| Crystal | Symmetry | Case | Theory | Remark | Calculated band gap [eV] | expt. |
|---|---|---|---|---|---|---|
| Mg(SO$_{3}$F)$_{2}$·2H$_{2}$O | P2$_{1}$/c, #14 | - | evGW0 | - | 10.84 | - |
| TlPb$_{2}$F$_{5}$ | I4/mcm, #140 | - | DFT-HSE06 | - | 5.31 | - |
| Ag$_{2}$BiTeI$_{3}$ | Pm, #6 | - | DFT-HSE06 | - | 2.08 | - |
| CaLu2HfO6 | Pc | - | DFT-HSE06 | - | 6.54 | - |
| K$_{2}$Fe$_{3}$F$_{8}$ | R$\bar{3}$, #148 | - | r²SCAN+U+rVV10 | - | 2.68 | - |
| ordered RaI$_{0.5}$Br$_{1.5}$ | Pmn2$_{1}$, #31 | - | DFT-HSE06 | - | 5.03 | - |
| La$_{3}$CrN$_{5}$ | I4/mcm, #140 | - | DD-r²SCANH with spin-orbit coupling | - | 1.25 | - |
| Fe$_{2}$As | P$\bar{6}$2m, #189 | - | DFT-PBE | - | 0.00 | Fe2As (P4/nmm): band gap 0 eV (metallic, no gap) |
| MgCo$_{3}$B$_{2}$ | P6/mmm, #191 | - | DFT-r2SCAN | - | 0.00 | - |
| ordered Rb$_{0.5}$K$_{1.5}$PdC$_{2}$ | Pm, #6 | - | r²SCAN+rVV10 | - | 1.65 | - |
| Sr$_{3}$SnSe$_{4}$ | R3m, #160 | - | DFT-HSE06 | - | 1.21 | - |
| CsPbH$_{3}$ | Pm$\bar{3}$m, #221 | - | DFT-HSE06 | - | 0.09 | - |
| Zr5Os3C | P4/mmm | - | DFT-r2SCAN | - | 0.00 | - |
| cubic perovskite KCaF$_{3}$ | - | - | PBE0 | - | 9.06 | KCaF3 (Pnma): band gap 10.86 eV |
| A-type Nd$_{2}$O$_{3}$ | - | permittivity: PBEsol | an optimally tuned hybrid with PBEsol's permittivity | 4f levels left out | 5.80 | band gap 4.4 eV (optical measurement) |
| SrBi2Se2S2 | R-3m | - | HSE06+D3 | - | 1.22 | - |
| MnO$_{2}$ | I4$_{1}$/amd, #141 | - | r²SCANh | - | 1.58 | MnO2 (β, P42/mnm): band gap 0.26 eV |
| La$_{2}$NiSnTe | P6$_{3}$/mmc, #194 | - | DFT-r2SCAN | - | 0.00 | - |
| Y$_{2}$Te$_{3}$ | Fddd, #70 | - | HSEsol | - | 1.07 | - |
| SrMnGe | P4/nmm, #129 | - | DFT-r2SCAN | - | 0.11 | - |
| AuInSe$_{2}$ | I$\bar{4}$2m, #121 | - | DFT-HSE06 | - | 2.33 | - |
| hexagonal GaTe | P63/mmc | - | DFT-HSE06 | - | 0.95 | GaTe (P63/mmc): smallest direct gap 1.45 eV (film, optical transmission) |
| Li$_{4}$Rh$_{2}$ZnPb | I$\bar{4}$2d, #122 | - | DFT-PBE | - | 0.00 | - |
| ScOsGa$_{2}$ | Pm$\bar{3}$m, #221 | - | DFT-r2SCAN | - | 0.00 | - |